Simulation summary

According to GGA-PBEsol, InMgSe$_{2}$I (space group P2/m, no. 10) has a formation energy per atom of -0.65 eV per atom.
According to MACE-MPA-0 (machine-learned potential), α′-FeCo (at 3 GPa) has a volume per atom of 11.5 Å³ per atom. Experimentally, FeCo (Pm-3m) at ambient pressure has a volume of 11.66 Å³/atom (diffraction).
According to DFT-LDA, NaGe$_{3}$P$_{3}$ (space group Pmc2$_{1}$, no. 26) has a directional harmonic mean hole mass ⟨1/m$_{h}$*⟩⁻¹ of 0.547 mₑ.
According to GGA-PBE, NbWHfC$_{3}$ (space group P3m1, no. 156) has a volumetric mass density of 11.99 g cm⁻³, a nearest-neighbor distance averaged over all atoms of 2.230 Å, an a of 3.181 Å, a lattice parameter c of 7.766 Å and a ⟨d⟩ from the Nb site to its 6 NNs of 2.250 Å.
According to PET-OMat-S (machine-learned potential), B20 NiSi (space group P213) has a volume per atom of 11.4 Å³ per atom. In experiments on NiSi (Pnma), the volume is 12.15 Å³/atom (diffraction).
According to GLLB-SC, Ga$_{2}$InP$_{3}$ (space group I$\bar{4}$m2, no. 119) has a directional harmonic mean hole mass ⟨1/m$_{h}$*⟩⁻¹ of 0.229 mₑ.
According to MACE-MPA-0 (machine-learned potential), GePb$_{3}$C$_{4}$ (space group R3m, no. 160) (at 15 GPa) has a volume per atom of 14.5 Å³ per atom.
According to r2SCAN meta-GGA, In$_{2}$AsSb (space group P3m1, no. 156) has an a of 4.468 Å, a lattice parameter c of 7.364 Å, a volumetric mass density of 5.560 g cm⁻³ and a nearest-neighbor distance averaged over all atoms of 2.700 Å.